{"compound": "ZrSc5AlAs2 (zirconium scandium aluminum arsenide)", "space_group": "Amm2, no. 38", "method": "PET-MAD-S 1.6 (machine-learned potential)", "volume [Å³ per atom]": 20.6}
{"compound": "ReRh5Ni2", "space_group": "I4/mmm", "method": "r²SCAN", "volume [Å³ per atom]": 13.2}
{"compound": "Co-Ni compound Co3Ni4", "space_group": "I4/mmm, no. 139", "system": "pressure: 4 GPa", "method": "MEAM (force field)", "volume [Å³ per atom]": 10.8}
{"compound": "BaS6", "space_group": "C2/c", "method": "PBEsol", "volume [Å³ per atom]": 25.6}
{"compound": "Zr4SiN5", "space_group": "R-3m, no. 166", "method": "optPBE-vdW", "volume [Å³ per atom]": 11.5}
{"compound": "CSe2 (carbon diselenide)", "space_group": "P42/mnm, no. 136", "system": "pressure: 3 GPa", "method": "r2SCAN+rVV10", "volume [Å³ per atom]": 23.8}
{"compound": "Fe-Pd-Pt-Ni compound FePd2PtNi4", "space_group": "Pmmm, no. 47", "method": "HSE06", "volume [Å³ per atom]": 13.2}
{"compound": "In2PbFeCl6 (indium lead iron chloride)", "space_group": "R-3, no. 148", "system": "uniaxial strain ε = -0.8% along [11-20]", "method": "MACE-MPA-0 (machine-learned potential)", "volume [Å³ per atom]": 29.4}
{"compound": "β-cristobalite silica", "space_group": "I-42d, no. 122", "system": "-1.2% biaxial strain parallel to (100)", "method": "PBEsol", "volume [Å³ per atom]": 14.7, "lab value": "unstrained SiO2 (P3221): volume 13.03 Å³/atom (diffraction)"}
{"compound": "Rh8Ni", "space_group": "I4/mmm", "method": "GFN1-xTB (tight binding)", "volume [Å³ per atom]": 14.0}
{"compound": "Ir-Au compound Ir5Au", "space_group": "Cmmm, no. 65", "method": "SevenNet-l3i5 (machine-learned potential)", "volume [Å³ per atom]": 15.1}
{"compound": "Hf2TiS4Se2", "space_group": "P3m1, no. 156", "method": "rev-vdW-DF2", "volume [Å³ per atom]": 21.9}
{"compound": "RbKMoCl4Br2", "space_group": "C2, no. 5", "method": "r²SCAN", "volume [Å³ per atom]": 29.5}
{"compound": "Ba2BiTaO6", "space_group": "R-3", "system": "at 6 GPa", "method": "r²SCAN", "volume [Å³ per atom]": 15.2}
{"compound": "orthorhombic SrCuO2", "system": "uniaxial strain ε = -3.6% along [001]", "method": "CHGNet 0.3.0 (machine-learned potential)", "volume [Å³ per atom]": 14.4}
{"compound": "Sr3Zn6Al3SiGe2", "space_group": "C2", "method": "PBEsol", "volume [Å³ per atom]": 19.5}